Calculated properties

We ran hybrid DFT (HSE06) on the La$_{3}$BiS$_{2}$ (11$\bar{2}$0) surface (space group P$\bar{3}$m1, #164) (6.4 Å film) and found that its theoretical band gap is 0.00 eV. We ran DFT (r2SCAN) on the SrCa$_{3}$Ge$_{2}$ (110) surface (space group Pmc2$_{1}$, #26) (8.5 Å film) and found that its mean distance to the nearest neighbour is 3.004 Å, its distance between the film's outermost nuclei is 7.485 Å and its shortest distance between two atoms is 2.934 Å. We ran SevenNet-l3i5 (machine-learned potential) on the Co$_{2}$Cu$_{3}$Al$_{2}$ (11$\bar{2}$0) surface (space group R3m, #160) (3.9 Å film) and found that its surface energy is 1.58 J/m2. We ran rev-vdW-DF2 on P on the O site (next to 2 Ca, 1 La and 1 Nb) in Ca$_{2}$LaNbO$_{6}$ (space group R3, #146) (1 in 18) and found that its net spin moment of the cell is 1 μB and its largest spin moment on one atom is 0.304 μB. When β-PbO (space group Pbcm) is calculated with rVV10, the lattice constant a is 5.918 Å, the lattice constant b is 5.565 Å and the lattice constant c is 4.852 Å. As measured, it has a = 5.876 Å (diffraction, on the paper's own axes). We ran rVV10 on a neutral S vacancy (site 3 of 6) in HfNbPtS$_{6}$ (space group P3m1, #156) (36-atom cell) and found that its density of states within about 0.4 eV of the Fermi level is 0.237 states/eV per atom. We ran DFT (r2SCAN) on a neutral Co vacancy in Ir2CoPt (space group R3m) (36-atom cell, from the pure elements) and found that its defect formation energy is 1.53 eV. We ran hybrid DFT (HSE06) on a neutral O vacancy (site 4 of 4) in CaZrTi$_{2}$O$_{7}$ (space group C2, #5) (33-atom cell) and found that its theoretical widest gap near the Fermi level is 3.486 eV and its theoretical gap between filled and empty levels is 1.787 eV. We ran DD-r2SCANH on Se on the O site (4-fold site) in M'-YTaO$_{4}$ (space group P2/c, #13) (6.25% Se) and found that its theoretical widest gap near the Fermi level is 5.368 eV and its theoretical gap between filled and empty levels is 5.368 eV. Experiment gives undoped YTaO4 (P2/c) a band gap of 5.1 eV (powder, absorption edge and luminescence excitation). When Pb on the Al site in Cr$_{3}$Al (space group Pm$\bar{3}$n, #223) (1 in 8) is calculated with BLYP (remark: doubtful: it includes the strain energy of another functional's geometry), the substitution energy is 3.41 eV. When U$_{2}$SbN$_{2}$ (space group P$\bar{3}$m1, #164) is calculated with DFT (LDA), the density of states within about 0.2 eV of the Fermi level is 1.938 states/eV per atom, the spin polarisation near the Fermi level is 59.76 % and the largest spin moment on one atom is 1.008 μB. We ran hybrid DFT (HSE06) on FeCoAl2 (space group Fm-3m) and found that its density of states within about 0.2 eV of the Fermi level is 0.269 states/eV per atom and its mean Fermi velocity is 7.220 10⁵ m/s. When S on the Te site in PdTe$_{2}$ (space group Pa$\bar{3}$, #205) (1 in 16) is calculated with SCAN (remark: doubtful: it includes the strain energy of another functional's geometry), the substitution energy is 0.49 eV. When InGa$_{2}$AlSb$_{4}$ (space group P$\bar{4}$2m, #111) is calculated with hybrid DFT (HSE06), the theoretical widest gap near the Fermi level is 0.769 eV and the theoretical gap between filled and empty levels is 0.769 eV. We ran hybrid DFT (HSE06) on Au substituting for Ag (next to 8 Ag and 4 Al) in Ag3Al (space group C2/c) (1 in 24) and found that its density of states within about 0.4 eV of the Fermi level is 0.245 states/eV per atom. When the (0001) surface of Mn3Ge (space group P63/mmc) (8.2 Å film) is calculated with DFT (PBEsol), the work function is 4.69 eV. When Sb on the Bi site in Sc$_{2}$PBi (space group P6$_{3}$/mmc, #194) (1 in 8) is calculated with r2SCAN+rVV10, the substitution energy is -0.54 eV. We ran HISS+SOC on Cd2HgSSe2 (space group Cmc21) and found that its theoretical smallest direct gap is 1.464 eV. We ran DFT (r2SCAN) on BaAgAl$_{3}$ (space group I4mm, #107) and found that its density of states within about 0.4 eV of the Fermi level is 0.424 states/eV per atom. We ran optB86b-vdW on a neutral Sn-on-Si antisite (site 5 of 6) in SnGe9Si6 (space group R3m) (48-atom cell) and found that its theoretical gap between filled and empty levels is 0.143 eV. We ran hybrid DFT (HSE06) on Si on the Sn site in CaSnO$_{3}$ (space group R$\bar{3}$, #148) (1 in 8) and found that its substitution energy is -2.33 eV. When La$_{2}$Cu$_{7}$AgSi$_{4}$ (space group Cm, #8) is calculated with DFT (PBEsol), the energy of formation is -0.40 eV/atom. We ran r2SCAN+SOC on the WRuCu$_{2}$Al$_{6}$ (010) surface (space group Amm2, #38) (8.5 Å film) and found that its density of states within about 0.2 eV of the Fermi level is 0.403 states/eV per atom. When the (010) surface of Ru3Co2Ni2 (space group Cm) (6.4 Å film) is calculated with hybrid DFT (HSE06), the theoretical band gap is 0.00 eV. We ran DFT (PBEsol) on the AgCrTe$_{2}$ (11$\bar{2}$0) surface (space group R$\bar{3}$m, #166) (7.9 Å film) and found that its spin polarisation near the Fermi level is 66.34 % and its largest spin moment on one atom is 3.241 μB. When the NaLiTe (010) surface (space group Pnma, #62) (9.1 Å film) is calculated with DFT (r2SCAN), the electron affinity is 2.10 eV. When the Co$_{2}$Ga$_{2}$Sn (0001) surface (space group P$\bar{3}$m1, #164) (4.9 Å film) is calculated with DFT (PBEsol), the surface energy is 1.55 J/m2. When the (100) surface of IrAsTe (space group Pmn21) (5.9 Å film) is calculated with DFT (LDA), the work function is 5.19 eV. We ran r2SCAN+SOC on the Sc$_{2}$Cu$_{2}$In (101) surface (space group P4/mbm, #127) (12.3 Å film) and found that its work function is 3.35 eV. When ScPdAg (space group I4mm) is calculated with r2SCAN+rVV10, the density of states within about 0.4 eV of the Fermi level is 0.511 states/eV per atom. We ran HISS on RbMgCrBr$_{6}$ (space group P312, #149) and found that its net moment is 0.33 μB/atom. We ran DFT (PBEsol) on a neutral Nb vacancy in Ba$_{3}$Nb$_{4}$O$_{12}$ (space group Im$\bar{3}$m, #229) (38-atom cell) and found that its density of states within about 0.4 eV of the Fermi level is 0.224 states/eV per atom.